First-principles data

Ag$_4$TiMg in Cmmm
functional: r2SCAN
mean density of states in a window of roughly ±0.2 eV centred on E$_F$: 0.443 states/eV per atom

GaCr$_3$ in Pm-3n
functional: PBEsol
mean atomic volume: 11.7 Å³/atom
experimental value: volume = 12.58 Å³/atom (diffraction)

ordered MnIn$_{0.5}$Ga$_{0.5}$ in P4/mmm
functional: LDA
mean atomic volume: 13.9 Å³/atom

CsH in Pm-3m, +3% biaxial strain parallel to (111), zero out-of-plane strain
functional: vdW-DF-C09
CBM effective mass: 0.36 m₀

InSb3S3Te3 in Pm, on the lattice of BiSb3S3Te3
functional: HSE06+D3(BJ)
calculated lowest direct bandgap: 0.895 eV

MoBaS$_4$ in I4$_1$/a
functional: HSE03
calculated energy gap: 1.68 eV

beta-quartz GeO2 in P6222
functional: HSE06
remark: doubtful
directionally averaged hole effective mass (harmonic mean): 3.440 m₀

Ge$_8$SiC$_7$ in P3m1, (0001)-plane biaxial strain: -0.8%
functional: GFN1-xTB (tight binding)
remark: doubtful: it relaxed to a cell whose proportions differ from the given one's by over 8%
mean density of states in a window of roughly ±0.4 eV centred on E$_F$: 0.247 states/eV per atom
strain-induced change in total energy: 1.510 meV per atom
mean biaxial stress (tension positive): -2.062 GPa

BaRh2Sn in P63/mmc, -2% biaxial strain in the (10-10) plane
functional: r2SCAN+SOC
mean density of states in a window of roughly ±0.2 eV centred on E$_F$: 0.633 states/eV per atom

Al$_5$Cu$_2$Ni$_2$Rh in P4mm
functional: r2SCAN
mean density of states in a window of roughly ±0.2 eV centred on E$_F$: 0.332 states/eV per atom

MgCr$_4$Mo in F-43m
functional: HSE06
mean atomic volume: 12.8 Å³/atom

NbZnLaPbO$_6$ in R3
functional: r2SCAN
mean atomic volume: 13.1 Å³/atom

Zn$_{12}$Fe in Im-3
functional: PET-OMat-S (machine-learned potential)
mean atomic volume: 15.0 Å³/atom

Zn2GePbP4 in I-4
functional: PBEsol
mean atomic volume: 21.6 Å³/atom

CdMgH$_4$F$_8$ in F222
functional: SevenNet-0+D3(BJ) (machine-learned potential)
bulk elastic modulus: 70 GPa

B2 TiNi
functional: PBEsol
optical reflectivity at a wavelength of 589 nm: 33.66 %
optical constant k at λ = 589 nm: 1.442
optical constant n at 193 nm: 0.936

FeCuBr$_2$I$_2$ in P1, +2% biaxial strain parallel to (001), zero out-of-plane strain
functional: HSE03
directionally averaged hole effective mass (harmonic mean): 2.560 m₀
maximum local spin moment: 3.921 Bohr magnetons

Kr in Fm-3m
functional: HSE06+BSE
binding energy of the first direct exciton: 2.010 eV
lowest bright exciton energy: 6.640 eV
refractive index at λ = 589 nm from the Bethe–Salpeter equation: 1.480
experimental value: Kr (solid, Fm-3m): exciton binding energy = 1.5 eV (single crystal, n=1 Frenkel exciton), refractive index = 1.367 (at 589 nm, 67 K)

MnMg$_6$As$_2$ in P-62m, ε_[0001] = -0.75%, uniaxial
functional: TM
net spin moment: 0.42 μB/atom

HfNbZr2Ti4As4 in Amm2
functional: optB88-vdW
mean density of states in a window of roughly ±0.4 eV centred on E$_F$: 0.649 states/eV per atom

Cu$_4$Zr$_4$Si$_3$Ge in Pm
functional: TM
remark: doubtful: it includes the strain energy of another functional's geometry
formation enthalpy: -0.76 eV atom⁻¹

CH$_2$ClI in Pna2$_1$
functional: TASK
directionally averaged hole effective mass (harmonic mean): 3.101 m₀

CrZr$_2$HfC$_4$ in C2/m, cell parameters taken from HfTi$_2$CrC$_4$
functional: PBEsol+DMFT
max. long-lived d moment (PM state): 0.816 Bohr magnetons
max. d-shell μ$_{inst}$: 2.021 Bohr magnetons
QP mass enhancement: 1.594

C$_{32}$H$_{34}$N$_2$O$_2$S$_2$ in P-1, P = 4.5 GPa
functional: PBEsol+D3(BJ)
remark: doubtful
CBM effective mass: 1.23 m₀

MgMnF6 in P312
functional: AM05
net spin moment: 0.38 μB/atom

HgKCl$_3$ in Pm-3m
functional: vdW-DF3-opt2
mean atomic volume: 29.1 Å³/atom

Hf$_2$S in P6$_3$/mmc
functional: MACE-MPA-0 (machine-learned potential)
mean atomic volume: 19.6 Å³/atom

Cu$_2$MgCaP$_2$ in P-3m1
functional: PBEsol
optical reflectivity at a wavelength of 589 nm: 47.45 %
optical constant n at 589 nm: 4.433
optical constant k at λ = 589 nm: 2.056
optical constant n at 193 nm: 1.564
optical constant k at λ = 193 nm: 1.899

Au2MgSiS3Se in Cm
functional: r2SCAN
threshold energy for strong absorption (10 per micrometer): 2.593 eV
optical reflectivity at a wavelength of 589 nm: 26.55 %
optical constant n at 589 nm: 3.117
optical constant k at λ = 589 nm: 0.159
optical constant n at 193 nm: 2.210
optical constant k at λ = 193 nm: 1.637

LiZnIn2 in R-3m
functional: v2-sregTM
mean density of states in a window of roughly ±0.2 eV centred on E$_F$: 0.382 states/eV per atom

Ir$_{10}$TiTa in Pmmm, (001)-plane biaxial strain: +1%
functional: r2SCAN
mean density of states in a window of roughly ±0.4 eV centred on E$_F$: 0.724 states/eV per atom
strain-induced change in total energy: 5.024 meV per atom
mean biaxial stress (tension positive): 5.490 GPa

La2O3 in Pnma
functional: DD-RSH-CAM
calculated lowest direct bandgap: 4.936 eV
experimental value: La2O3 (C-form, Ia-3): optical gap = 5.6 eV (film, onset of strong absorption, UV absorption edge)